## CdO in P6_3/mmc
PBE+D3(BJ) results
density: 5.801 g/cm3
mean distance to the closest neighbouring atom: 2.116 Å
cell length a: 3.665 Å
c-axis lattice parameter: 6.318 Å
minimum pair distance r_min around Cd sites: 2.116 Å
experiment: CdO (rock-salt, Fm-3m): density = 8.2 g/cm³

## Hg5S3SeTe in Imm2
DFT-r2SCAN results
density: 7.580 g/cm3
mean distance to the closest neighbouring atom: 2.629 Å
cell length a: 4.351 Å
b-axis length: 4.351 Å
c-axis lattice parameter: 30.22 Å
average Hg-site bond length (4 nearest neighbors): 2.651 Å

## TaMo2GeSi5 in Cm
DFT-r2SCAN results
density: 7.705 g/cm3
mean distance to the closest neighbouring atom: 2.619 Å
cell length a: 12.18 Å
b-axis length: 4.591 Å
c-axis lattice parameter: 4.602 Å
β (conventional cell): 101.1 deg

## RbAlF4 in Pmmn
DFT-r2SCAN results
density: 3.840 g/cm3
mean distance to the closest neighbouring atom: 1.973 Å
cell length a: 7.208 Å
b-axis length: 7.222 Å
c-axis lattice parameter: 6.262 Å
minimum pair distance r_min around Al sites: 1.763 Å
experiment: a = 7.225, b = 7.229, c = 6.262 Å (diffraction, on the paper's own axes)

## Zr5Sn3 in P6_3/mcm
DFT-PBEsol results
density: 7.665 g/cm3
mean distance to the closest neighbouring atom: 2.885 Å
cell length a: 8.426 Å
c-axis lattice parameter: 5.724 Å
average distance from the Zr site to the atoms in its nearest-neighbour shell: 3.258 Å
experiment: a = 8.46, c = 5.78 Å (D8_8 type, single crystal, X-ray diffraction)

## KCaCO3F in P-6m2
DFT-PBE results
density: 2.522 g/cm3
mean distance to the closest neighbouring atom: 1.788 Å
cell length a: 5.165 Å
c-axis lattice parameter: 4.509 Å
average Ca-site bond length (8 nearest neighbors): 2.506 Å
experiment: a = 5.101, c = 4.455 Å (295 K, diffraction)

## PbSi3C2Ge2 in P3m1
DFT-PBEsol results
density: 5.955 g/cm3
mean distance to the closest neighbouring atom: 2.180 Å
cell length a: 3.169 Å
c-axis lattice parameter: 14.77 Å
average Pb-site bond length (10 nearest neighbors): 3.171 Å

## HfSiO4 in P312
DFT-PBEsol results
density: 3.264 g/cm3
mean distance to the closest neighbouring atom: 1.698 Å
cell length a: 5.811 Å
c-axis lattice parameter: 9.415 Å
average Hf-site bond length (4 nearest neighbors): 1.926 Å
experiment: HfSiO4 (zircon type (hafnon), I41/amd): density = 6.95 g/cm³ (synthetic)

## TiNbWN3 in P3m1
DFT-PBEsol results
density: 10.23 g/cm3
mean distance to the closest neighbouring atom: 2.123 Å
cell length a: 2.990 Å
c-axis lattice parameter: 7.689 Å
average W-site bond length (6 nearest neighbors): 2.164 Å

## BaPbOS in R3m
DFT-PBE results
density: 6.503 g/cm3
mean distance to the closest neighbouring atom: 2.769 Å
cell length a: 4.119 Å
average Pb-site bond length (6 nearest neighbors): 2.916 Å

## Hf2ZrGe2O10 in R3m
DFT-r2SCAN results
density: 8.276 g/cm3
mean distance to the closest neighbouring atom: 2.085 Å
cell length a: 3.509 Å
c-axis lattice parameter: 42.53 Å
average Ge-site bond length (8 nearest neighbors): 2.088 Å

## Pb2BeSn2Te5 in P4mm
DFT-r2SCAN results
density: 7.115 g/cm3
mean distance to the closest neighbouring atom: 2.973 Å
cell length a: 4.372 Å
c-axis lattice parameter: 15.86 Å
average Be-site bond length (6 nearest neighbors): 2.974 Å

## In2AlN3 in Immm
DFT-PBEsol results
density: 7.355 g/cm3
mean distance to the closest neighbouring atom: 2.167 Å
cell length a: 3.134 Å
b-axis length: 4.516 Å
c-axis lattice parameter: 9.527 Å
average In-site bond length (6 nearest neighbors): 2.287 Å

## cubic PbZrO3
DFT-PBE results
remark: doubtful
density: 7.846 g/cm3
experiment: density = 7.9826 g/cm³ (cubic perovskite, 520 K, X-ray density from lattice constant)

## rock-salt CdTe in Fm-3m
DFT-PBE results
density: 6.913 g/cm3
mean distance to the closest neighbouring atom: 3.066 Å
cell length a: 6.132 Å
average Cd-site bond length (6 nearest neighbors): 3.066 Å
experiment: CdTe (zincblende, F-43m): density = 5.8 g/cm³ (300 K)

## AlGaSb2 in P4/mmm
DFT-PBEsol results
density: 6.120 g/cm3
mean distance to the closest neighbouring atom: 2.837 Å
cell length a: 4.033 Å
c-axis lattice parameter: 5.675 Å
average Sb-site bond length (6 nearest neighbors): 2.847 Å

## Ba2SnTiO6 in P4/mmm
DFT-PBE results
density: 6.456 g/cm3
mean distance to the closest neighbouring atom: 2.190 Å
cell length a: 4.110 Å
c-axis lattice parameter: 8.182 Å
average Ba-site bond length (12 nearest neighbors): 2.902 Å

## CuZn2ScS4 in I-42m
DFT-PBEsol results
density: 3.849 g/cm3
mean distance to the closest neighbouring atom: 2.320 Å
cell length a: 5.341 Å
c-axis lattice parameter: 11.12 Å
average Sc-site bond length (4 nearest neighbors): 2.438 Å

## CdSn3S4 in P4mm
rev-vdW-DF2 results
density: 4.991 g/cm3
mean distance to the closest neighbouring atom: 2.656 Å
cell length a: 7.045 Å
c-axis lattice parameter: 4.001 Å
average S-site bond length (4 nearest neighbors): 2.730 Å

## AuInS3 in C2/c
DFT-PBEsol results
density: 6.312 g/cm3
mean distance to the closest neighbouring atom: 2.397 Å
cell length a: 5.350 Å
b-axis length: 11.78 Å
c-axis lattice parameter: 7.205 Å
β (conventional cell): 108.9 deg

## Ti3HfO8 in Pm
DFT-r2SCAN results
density: 3.550 g/cm3
mean distance to the closest neighbouring atom: 1.860 Å
cell length a: 6.051 Å
b-axis length: 3.807 Å
c-axis lattice parameter: 9.142 Å
β (conventional cell): 90.80 deg

## GaInO3 in R-3
DFT-PBEsol results
density: 6.896 g/cm3
mean distance to the closest neighbouring atom: 1.988 Å
cell length a: 5.242 Å
c-axis lattice parameter: 14.12 Å
average In-site bond length (6 nearest neighbors): 2.194 Å

## Y2Sc2AlInAs6 in P2/m
DFT-r2SCAN results
density: 5.365 g/cm3
mean distance to the closest neighbouring atom: 2.782 Å
cell length a: 6.882 Å
b-axis length: 3.979 Å
c-axis lattice parameter: 9.709 Å
β (conventional cell): 90.07 deg

## HfTaSi8C10 in Cm
DFT-PBE results
density: 5.154 g/cm3
mean distance to the closest neighbouring atom: 1.913 Å
cell length a: 5.453 Å
b-axis length: 16.17 Å
c-axis lattice parameter: 5.452 Å
β (conventional cell): 109.3 deg